First-principles data

Formula; Space group; Theory; Calculated band gap [eV]; measured
C20H14O2S2; C2/c, monoclinic; HSE; 2.97; -
KNO2 (potassium nitrite); Cm, monoclinic; HSE; 4.54; -
Al1 Hf5; Cmmm, orthorhombic; r²SCAN; 0.00; -
C16H16FN3O4; P-1, triclinic; r²SCAN+rVV10; 2.96; -
Br1 Nb1 S1; F-43m, cubic; HSE; 1.08; -
Ac2 I2 S1; R-3m, rhombohedral; HSE; 0.00; -
YAgO3; Pbcm; HSE; 2.99; -
Ag5 As1 Pd6; Immm, orthorhombic; r²SCAN; 0.00; -
Br2 Cl2 Cs2 Pd1; Cmmm, orthorhombic; HSE; 2.91; -
RuSi; Immm; HSE; 0.00; RuSi (P213): band gap = 0.26 eV (electrical transport)
ordered SrAu2Sn1.5Ge0.5; P-4m2, tetragonal; HSE; 0.00; -
Ag3 F12 La1; R-3c, rhombohedral; r²SCAN; 2.01; -